Computed values

Compound	Space group	System	Theory	Remark	Result	lab value
trigonal CsRb₃K₂As₂	P3m1	uniaxial strain ε = -2% along [0001]	HSE	-	computed VBM–CBM gap 0.56 eV	-
SrTeSO6	R3	-	GGA-PBEsol	doubtful	hole conductivity effective mass (directional harmonic mean) 4.290 m_0	-
ThCr2Si2-type BaRu₂As₂	-	-	GGA-PBEsol	-	electronic density of states near the Fermi level (within about 0.2 eV) 0.347 states/eV per atom; direction-averaged ω_p 3.021 eV; in-plane Drude plasma frequency 3.199 eV; ω_p ∥ c 2.630 eV; product of resistivity and electron mean free path, averaged over directions 26.25 10⁻¹⁶ Ω m²; product of resistivity and electron mean free path in the ab plane 24.35 10⁻¹⁶ Ω m²	-
Nb4VCrC2N4	Cm	+1.5% biaxial strain in the (100) plane	GGA-PBEsol	-	computed VBM–CBM gap 0.00 eV	-
rhombohedral chromium silicon telluride (CrSiTe₃)	R3̄	-	PBEsol+DMFT	-	maximum PM-phase persistent d-shell moment 3.452 μB; largest equal-time local magnetic moment of any d shell 3.646 μB	-
trigonal RbLiSnCl₆	P312	biaxial ε_∥ = +0.8%, (0001) plane	HSE	-	V/N 31.0 A^3/atom	-
Zn5STe4	R3m	-	GGA-PBEsol	-	CBM effective mass 0.11 m_0	-
tetragonal Sc₂HfNbGe₂	P4̄m2	-	LAK	-	ΔE_f -0.64 eV/atom	-
orthorhombic gadolinium scandate	-	-	HSE	-	V/N 12.5 A^3/atom	volume 12.47 Å³/atom (diffraction)
tetragonal Sr₄Ag₂N	I4/mmm	-	r²SCAN+SOC	-	electronic density of states near the Fermi level (within about 0.2 eV) 0.475 states/eV per atom	-
MgTiF6	Fm-3m	-	AM05	-	total (electronic + ionic) dielectric constant 6.3	-
cubic MnNi₃S₄	P4̄3m	biaxial ε_∥ = -1.5%, (110) plane	HSE	-	electronic density of states near the Fermi level (within about 0.2 eV) 0.329 states/eV per atom; elastic strain energy 2.918 meV atom⁻¹; average in-plane stress (tensile positive) -1.915 GPa	-
orthorhombic ordered Hg₀.₅Zn₀.₅S	Pmn2₁	-	GGA-PBEsol	-	ΔE_f -0.50 eV/atom	-
In2Ga4AsP3BiSb	C2	-	r²SCAN	-	V/N 25.6 A^3/atom	-
orthorhombic Mo₅Si	Cmmm	-	RPA@r²SCAN	-	ΔE_f -0.03 eV/atom	-
trigonal In₃AlN₃As	P3m1	-	r²SCAN	-	computed VBM–CBM gap 0.00 eV	-